beta-molybdenum disilicide [P6_222], substitutional vanadium on the Mo site, 16.7% V doping; DFT-PBEsol (remark: doubtful); net spin moment of the cell 0.306 μB; largest spin moment on one atom 0.152 μB
MoAl12 [Im-3], (001) facet, film thickness 3.8 Å; CHGNet 0.3.0 (machine-learned potential); surface energy 0.90 J/m²
spinel cadmium indate; DFT-PBEsol (remark: doubtful); static dielectric constant 11.1
Ge2SSe [P2_1/m], 2D sheet, 1 layer thick; LAK; theoretical band gap 1.65 eV [experimental value: bulk Ge2SSe (alloy, Pnma): band gap = 1.38 eV (polarised absorption and photoreflectance)]
HfSnS2Se2 [P2/m], 2D sheet, 3 layers thick; PBE+D3(BJ); cleavage energy 0.38 J/m²
Ga2AlN3 [Imm2], (010) facet, film thickness 19.1 Å; revPBE (remark: doubtful: it includes the strain energy of another functional's geometry); surface energy 1.72 J/m²
B20 nickel monosilicide [P2_13], (001) facet, film thickness 6.7 Å; DFT (LDA) (remark: doubtful: it includes the strain energy of another functional's geometry); surface energy 1.41 J/m²
In2GaAlS6 [R3]; DFT-PBE; theoretical widest gap near the Fermi level 0.943 eV; theoretical gap between filled and empty levels 0.943 eV